Computed values

Experiment gives Ag2GeS3 (Cmc21) a density of 4.828 g/cm³ (orthorhombic, calculated from lattice parameters, X-ray).
Q: What does DFT (r2SCAN) give for Ag$_2$GeS$_3$ (space group Cmc2$_1$, No. 36)?
A: The calculated density is 4.76 g/cm³, the energy above the convex hull of competing phases is 5 meV per atom and the atomization energy per atom is 3.38 eV atom⁻¹.

Q: What does DFT (r2SCAN) give for LaZnB$_5$O$_{10}$ (space group P2$_1$/c, No. 14)?
A: The formation energy is -2.73 eV atom⁻¹.

Q: What does the study of adsorption in HSE06+D4 (starting from r2SCAN's structures) give for the (2 1 0) face of NbCoB$_2$ (niobium cobalt boride) (space group Pnma, No. 62)?
A: The energy of adsorption of hydrogen from D4-corrected HSE06 is -1.06 eV.

Task: estimate the hybrid DFT (HSE06) result for CuSbF$_6$ (space group Fm$\bar{3}$m, No. 225).
Answer: formation energy -2.11 eV atom⁻¹

Task: estimate the HSE06, as a correction to r2SCAN result for the (010) surface of Sn2Nb2O7 (space group Cmc21) (remark: the crystal distorts in a learned potential).
Answer: E$_{vac}$ − E$_C$ (HSE06) 3.94 eV and HSE06 ionization potential of the most stable surface 6.35 eV

Q: What does RPBE give for the (0001) surface of Ba2MgCu2 (space group R-3m)?
A: The RPBE adsorption energy of C is 3.12 eV.

Q: What does hybrid DFT (HSE06) give for C$_2$HCl$_5$ (space group P2$_1$/c, No. 14)?
A: The computed band gap E$_g$ is 6.18 eV.

Q: What does r2SCAN+rVV10 give for interstitial F in Cd2TeSe (space group P-4m2)?
A: The F–host binding energy for a single guest atom is 2.37 eV, the ΔV on adding one F atom is -0.8 Å³ and the F-induced change in net cell magnetic moment (one atom added) is 0.00 μ_B.

Task: estimate the DFT (r2SCAN) result for the (2 0 1) face of Ba$_3$AlO$_5$ (barium aluminum oxide) (space group Pnma, No. 62).
Answer: surface energy per unit area 0.66 J/m^2

In experiments on Ba0.5Sr0.5TiO3 (alloy, Pm-3m), the smallest direct gap is 3.96 eV (film, optical transmittance).
Q: What does DFT (r2SCAN) give for ordered Ba$_{0.5}$Sr$_{0.5}$TiO$_3$ (space group Fm$\bar{3}$m, No. 225)?
A: The computed minimum direct band gap is 2.18 eV.

Q: What does DFT-LDA give for Ti$_2$InN MAX phase?
A: The average volume per atom is 13.6 Å3/atom.

Task: estimate the RPBE result for HfRhSi (hafnium rhodium silicide) (space group Pnma, No. 62) (remark: −1.34 eV and −1.57 eV on other faces).
Answer: *CO adsorption energy ΔE from RPBE -1.702 eV

Task: estimate the DFT (PBEsol) result for a (1 1 0)-oriented L21 ScNi$_2$Al surface (no spin).
Answer: surface energy per unit area 1.68 J/m^2

Q: What does HSEsol give for ordered Cs$_2$Mg$_{0.125}$Hg$_{0.875}$IBr$_3$ (space group Cm, No. 8)?
A: The magnetic moment per atom is 0.00 μB/atom.

Task: estimate the DFT (r2SCAN) result for the (1 $\bar{1}$ 1) face of Pt$_2$Cu$_{13}$ intermetallic (space group P$\bar{1}$, No. 2).
Answer: surface energy per unit area 1.71 J/m^2

Q: What does DFT (r2SCAN) give for MgFeIr intermetallic (space group Imma, No. 74)?
A: The shear modulus is 68 GPa and the modulus of elasticity in tension is 176 GPa.